Task: estimate the DFT-r2SCAN result for the iron nickel boride Fe3NiB2 (Fmm2).
Answer: average volume per atom 9 Å³/atom

Task: estimate the r2SCAN+rVV10 result for the yttrium tin vanadium sulfide YSnVS5 (P21/m).
Answer: average volume per atom 21 Å³/atom

Task: estimate the DFT-r2SCAN result for Cu7O3 (P2/m).
Answer: average volume per atom 11 Å³/atom

Task: estimate the r2SCAN+rVV10 result for MnAs2Te4 (R-3m).
Answer: average volume per atom 29 Å³/atom

Q: What does r2SCAN+rVV10 give for ThSb (Fm-3m)?
A: The average volume per atom is 32 Å³/atom.
In the lab, it shows a volume of 31.52 Å³/atom (diffraction).

Task: estimate the DFT-r2SCAN result for intermetallic FeCoAl2 (Imma).
Answer: average volume per atom 12 Å³/atom

Task: estimate the DFT-r2SCAN result for the magnesium scandium tantalum sulfide MgSc2TaS6 (Imma).
Answer: average volume per atom 21 Å³/atom

Task: estimate the r2SCAN+U result for the molybdenum oxide Mo19O49 (P1).
Answer: average volume per atom 18 Å³/atom

Q: What does r2SCAN+rVV10 give for LaAsSe (Pnma)?
A: The average volume per atom is 25 Å³/atom.

Q: What does DFT-r2SCAN give for the zirconium platinum boride Zr3PtB3 (P2/m)?
A: The average volume per atom is 14 Å³/atom.

Q: What does DFT-r2SCAN give for PdZrO3 (P21)?
A: The average volume per atom is 12 Å³/atom.

Q: What does DFT-r2SCAN give for intermetallic SrRhAl (P4/nmm)?
A: The average volume per atom is 28 Å³/atom.

Task: estimate the DFT-r2SCAN result for NaSrOsTcO6 (R3).
Answer: average volume per atom 12 Å³/atom

Q: What does DFT-r2SCAN give for the lanthanum niobium germanide LaNbGe3 (P63/mmc)?
A: The average volume per atom is 21 Å³/atom.

Q: What does r2SCAN+rVV10 give for the yttrium oxide Y3O4 (C2/m)?
A: The average volume per atom is 15 Å³/atom.

Q: What does DFT-r2SCAN give for the zinc molybdenum oxide Zn3MoO5 (P1)?
A: The average volume per atom is 12 Å³/atom.